{"compound": "Sm-type Li", "method": "PBEsol", "lattice constant a [Å]": 3.073, "lattice constant c [Å]": 22.44, "experiment": "a = 3.101, c = 22.765 Å (9-layer polytype, polycrystal, 20 K, neutron powder diffraction by Berliner et al.)"}
{"compound": "yttrium boride (YB12)", "space_group": "Fm-3m", "system": "(001) surface plane, 7.5 Å thin film", "method": "PET-OMat-S (machine-learned potential)", "surface energy [J/m²]": 3.34}
{"compound": "intermetallic RhCo", "space_group": "R-3m", "system": "(10-10) surface plane, 5.3 Å thin film", "method": "PBEsol", "density of states within about 0.2 eV of the Fermi level [states/eV per atom]": 1.663, "spin polarisation near the Fermi level [%]": -24.90, "largest spin moment on one atom [μB]": 1.919}
{"compound": "Ag3Ca3PAs2", "space_group": "P3", "system": "neutral calcium monovacancy, pure-element reservoirs, 27-atom supercell", "method": "PBEsol", "defect formation energy [eV]": 3.74}
{"compound": "C15 Cr2Nb", "system": "titanium-on-niobium substitution, on 1 of 8 sublattice sites", "method": "PBEsol", "density of states within about 0.4 eV of the Fermi level [states/eV per atom]": 0.947}
{"compound": "In3NPAs", "space_group": "P3m1", "system": "neutral nitrogen monovacancy, pure-element reservoirs, 24-atom supercell", "method": "PBE", "defect formation energy [eV]": -0.15}
{"compound": "lithium zinc oxide (Li6ZnO4)", "space_group": "P42/nmc", "system": "neutral zinc antisite on the lithium site (site 2 of 2), cell size N_atoms = 44", "method": "PBE", "mean outward shift of the defect site's first shell of neighbours [Å]": 0.087, "largest shift of a host atom [Å]": 0.188}
{"compound": "Na6SiTe", "space_group": "P-6m2", "system": "(11-20) surface plane, 10.6 Å thin film", "method": "PBE", "mean distance to the nearest neighbour [Å]": 3.018, "distance between the film's outermost nuclei [Å]": 10.48, "shortest distance between two atoms [Å]": 2.909}
{"compound": "Ag2As2S3Se3", "space_group": "Cm", "method": "PET-OMat-S (machine-learned potential)", "highest zone-centre vibration of the computed cell [cm⁻¹]": 401.8}
{"compound": "MoSSe", "space_group": "P-6m2", "system": "chlorine-on-selenium substitution, on 1 of 8 sublattice sites", "method": "r2SCAN+rVV10", "substitution energy [eV]": 0.55}
{"compound": "rock-salt InN", "system": "(001) surface plane, 7.1 Å thin film", "method": "PBE+D3", "remark": "doubtful: it includes the strain energy of another functional's geometry", "surface energy [J/m²]": 1.15}
{"compound": "intermetallic CuAuSn", "space_group": "I4/mmm", "method": "PBEsol", "volume [Å³ per atom]": 17.7}
{"compound": "marcasite-type OsP2", "system": "(010) surface plane, 8.8 Å thin film", "method": "HSE06", "ionization potential [eV]": 5.68}
{"compound": "NiPdGeSi", "space_group": "Pmn21", "system": "(100) surface plane, 5.2 Å thin film", "method": "PBE", "work function [eV]": 4.45}
{"compound": "orthorhombic PtSi", "space_group": "Pnma", "system": "(001) surface plane, 12.0 Å thin film", "method": "PBEsol", "work function [eV]": 4.78, "experiment": "PtSi (Pnma): work function 5.4 eV (approximate mid-value of reported values)"}
{"compound": "intermetallic TaV2Co6Ni3", "space_group": "R-3m", "method": "SevenNet-0 (machine-learned potential)", "elastic Debye temperature [K]": 373.8}
{"compound": "intermetallic MoPt", "space_group": "Pmma", "system": "(100) surface plane, 9.0 Å thin film", "method": "PBE", "mean distance to the nearest neighbour [Å]": 2.674, "distance between the film's outermost nuclei [Å]": 6.748, "shortest distance between two atoms [Å]": 2.644}
{"compound": "Zn2Al5", "space_group": "C2/m", "system": "Ga substituting for Zn, under +1.5% of biaxial strain in the (001) plane ({311} on the underlying cubic axes), 1 in 10", "method": "PBE", "substitution energy [eV]": -0.02}
{"compound": "ScGa2AlO6", "space_group": "R3", "method": "PBE", "energy of formation [eV per atom]": -2.49}
{"compound": "Sn2Ge2S4Te3Se", "system": "2D sheet", "method": "HSE06", "remark": "doubtful: this k-mesh is coarse for a metal", "work function [eV]": 5.32}
{"compound": "TaNO", "space_group": "C2/m", "system": "(100) surface plane, 12.4 Å thin film", "method": "PBEsol", "ionization potential [eV]": 6.92}
{"compound": "Sn3N4", "space_group": "I-43d", "method": "MACE-MPA-0 (machine-learned potential)", "energy of formation [eV per atom]": 0.27}
{"compound": "Bi3SbSe2Te4", "space_group": "Pm", "method": "MACE-MPA-0+D3(BJ) (machine-learned potential)", "lowest optical phonon at the zone centre (negative if imaginary) [cm⁻¹]": 42.07}
{"compound": "tantalum lead selenide (TaPbSe2)", "space_group": "P-6m2", "system": "(11-20) surface plane, 6.8 Å thin film", "method": "PET-OMAD-S (machine-learned potential)", "surface energy [J/m²]": 0.90}